Calculated properties

At the DFT-HSE06 level, Nb₄Co₃Rh (Fmm2, No. 42) shows a DOS within ~0.4 eV of E_F of 0.711 states/eV per atom.

At the DFT-PBEsol level, a tin-on-lead substitution (5-fold site) in Cs₃NaPb₄ (P2₁/m, No. 11) (substituted fraction x = 1/16) shows a substitution energy of -0.12 eV.

According to optPBE-vdW, NaAlAsO₄F (C2/c, No. 15) has a theoretical E_g (direct) of 4.012 eV.

At the MACE-MPA-0 (machine-learned potential) level, Nb₄Ir₅Zn (P4/mmm, No. 123) shows an incompressibility of 239 GPa.

At the DFT-r2SCAN level, a neutral cesium-site vacancy in Cs₂NbOCl₅ (I4mm, No. 107) (periodic cell with 36 atoms) shows a mean outward NN displacement Δr around the defect of 0.061 Å and a maximum change in position of a host atom of 0.214 Å.

At the SevenNet-0+D3(BJ) (machine-learned potential) level, MgSn₇O₈ (Amm2, No. 38) shows a lowest ω_opt(Γ) (< 0 if imaginary) of 63.53 1/cm.

At the DFT-PBEsol level, Mn substituting for Fe in Ca2LaFeO6 (R-3) (1 in 4) (remark: not the ground state) shows a theoretical largest E_g near the Fermi energy of 0.483 eV and a theoretical electronic gap between occupied and empty levels of 0.000 eV.

At the DFT-r2SCAN level, HfZr₃Re₈ (P3m1, No. 156) shows a formation energy from the elements of -0.44 eV per atom.

According to optB88-vdW, an iron-on-nickel substitution in PdCo₂NiGe₂ (P3m1, No. 156) (substituted fraction x = 1/6) has a DOS within ~0.4 eV of E_F of 0.802 states/eV per atom, a near-E_F spin polarization of -12.39 % and a largest atomic spin magnetic moment of 0.795 μB.

According to DFT-PBEsol, VFe4Pt5 (P4/mmm) has a mean atomic volume of 13.5 Å³/atom.

According to DFT-r2SCAN, Ru₅Ni(101̄0) surface (R32, No. 155) (slab thickness = 8.0 Å) has an E_surf of 3.35 J/m2.

At the DFT (LDA) level, a neutral niobium-on-tungsten antisite defect in ZrNbW₄ (F4̄3m, No. 216) (periodic cell with 24 atoms) shows a DOS within ~0.4 eV of E_F of 0.574 states/eV per atom.

At the DFT-PBEsol level, Fe₃Ni₄Pd (Cmmm, No. 65) shows a ρ of 9.346 g/cm^3, a mean nearest-neighbor separation of 2.476 Å, a unit-cell parameter a of 7.144 Å, a lattice constant b of 7.178 Å, a unit cell dimension c of 3.525 Å and a mean bond length at the Pd site for 12-fold coordination of 2.547 Å.

At the SevenNet-l3i5 (machine-learned potential) level, CaZrO3 (Cmcm) shows an incompressibility of 129 GPa. Experiment gives CaZrO3 (Pnma) a bulk modulus of 154 GPa (high-pressure diffraction).

At the r²SCAN+rVV10 level, an aluminum-on-lead substitution in pyrite-type PbO₂ (substituted fraction x = 1/16) shows a substitution energy of -3.43 eV.

At the DFT-PBEsol level, a neutral carbon-site vacancy (site 2 of 2) in Zr₈In₂C₃N₃ (P3̄m1, No. 164) (vs. pure elements, 48 atoms/cell) shows a formation energy E_f of 2.57 eV.

According to DFT-r2SCAN, FeZn₂(0 0 1) surface (I4₁/amd, No. 141) (slab thickness = 21.8 Å) has a theoretical energy band gap of 0.00 eV.

According to HSE12s, a neutral ruthenium-site vacancy (next to 4 Al, 1 Nb and 3 Ti) in Ti₂NbRu₆Al₃ (C2/m, No. 12) (periodic cell with 24 atoms) has a DOS within ~0.4 eV of E_F of 0.388 states/eV per atom.

At the DFT-HSE06 level, Co₃Si(1 0 0) surface (Pmmn, No. 59) (slab thickness = 4.0 Å) shows a net spin moment of 1.50 μB per atom.

At the DFT (LDA) level, a neutral Fe interstitial in Na2FeSe2 (Ibam) (30-atom cell) (remark: not the ground state; doubtful: the cells may differ in a second way, such as a distortion that only some of them made, so their differences needn't come from the stated change) shows a theoretical electronic gap between occupied and empty levels of 0.000 eV.

According to DFT-r2SCAN, W₂Pt₃Pd (Pmm2, No. 25) has a DOS within ~0.2 eV of E_F of 0.537 states/eV per atom.

At the PBEsol+SOC level, Ga₂V₂O₇(0 1 0) surface (C2/m, No. 12) (slab thickness = 4.3 Å) shows a net spin moment of 0.18 μB per atom.

According to DFT-r2SCAN, a neutral tin-on-lanthanum antisite defect (next to 2 La, 2 Pd and 5 Sn) in La₄PdSn₃ (Pmm2, No. 25) (vs. pure elements, 32 atoms/cell) has a formation energy E_f of 2.14 eV.

At the DFT (LDA) level, PtRh2S4 (I41/amd) shows a DOS within ~0.4 eV of E_F of 0.536 states/eV per atom.